First-principles data

| Compound | Space group | System | Functional | Remark | net magnetization [μ_B/atom] | measured |
|---|---|---|---|---|---|---|
| TiNbMn4 | F-43m | - | LDA | - | 0.2 | - |
| γ-MnO2 | C2/m, monoclinic | - | GGA-PBEsol | not the ground state | 1.0 | - |
| Ni4Pt3Co | Imm2, orthorhombic | (100) biaxial strain, ε = +2% | HSE | doubtful: the cells may be in different spin or electronic states, so their differences needn't come from the stated change | 0.9 | - |
| Ga4MnNi3La2 | P-4m2, tetragonal | - | r²SCAN | - | 0.3 | - |
| Fe3Si2 | R-3m, rhombohedral | (0001) biaxial strain, ε = -0.75% | r²SCAN | - | 1.2 | - |
| CoRhMnGe | F-43m, cubic | +2% [111] uniaxial strain | LDA | - | 1.2 | CoRhMnGe (LiMgPdSn-type (Y-type) cubic Heusler, F-43m): saturation moment per atom = 1.225 μB (5 K, vibrating sample magnetometry up to 50 kOe) |
| ZrUCsTe5 | Pmma, orthorhombic | +2.25% shear deformation between [001] and [010] | PBEsol+D3(BJ)-ATM | doubtful | 0.2 | - |
| Co3NiHf8 | P4/mmm, tetragonal | - | GGA-PBEsol | doubtful: two programs disagree under PBEsol | 0.1 | - |